Calculated properties

Q: What does TPSSh give for triclinic Ag3SbS2TeSe (P1)?
A: The theoretical bandgap is 0.53 eV.

Q: What does GLLB-SC give for tetragonal PbTiO3 (P4mm)?
A: The theoretical bandgap is 3.18 eV.

Q: What does HISS give for orthorhombic AgPtCuAl (Pmmm)?
A: The theoretical bandgap is 0.00 eV.

Q: What does SOGGA11 give for tetragonal SrMg2AuGa (I4mm)?
A: The theoretical bandgap is 0.00 eV.

Task: estimate the optPBE-vdW result for orthorhombic PdNi3Si4 (Amm2) ((100) biaxial strain, ε = -1%).
Answer: theoretical bandgap 0.00 eV

Task: estimate the LDA result for orthorhombic TiCuAl6 (Cmmm).
Answer: theoretical bandgap 0.00 eV

Task: estimate the HSE06 result for tetragonal NbZn2Mg (P4/mmm).
Answer: theoretical bandgap 0.00 eV

Q: What does HSE03 give for Sc6As2PSe3 (C2/m) (-1.2% uniaxial strain along [100])?
A: The theoretical bandgap is 0.00 eV.

Q: What does HSE06 give for rhombohedral Al2AsSb (R-3m)?
A: The theoretical bandgap is 0.00 eV.

Task: estimate the HSE03 result for trigonal Fe7Al2 (P-3m1).
Answer: theoretical bandgap 0.00 eV

Task: estimate the evGW0@r²SCAN result for monoclinic BiNbO4 (P2/c).
Answer: theoretical bandgap 3.47 eV
When BiNbO4 (Pnna) is measured, the optical gap is 3.08 eV (at an unstated temperature, by diffuse reflectance, on a polycrystal).

Task: estimate the r²SCAN+rVV10 result for rhombohedral LaNiZnGe (R3m).
Answer: theoretical bandgap 0.00 eV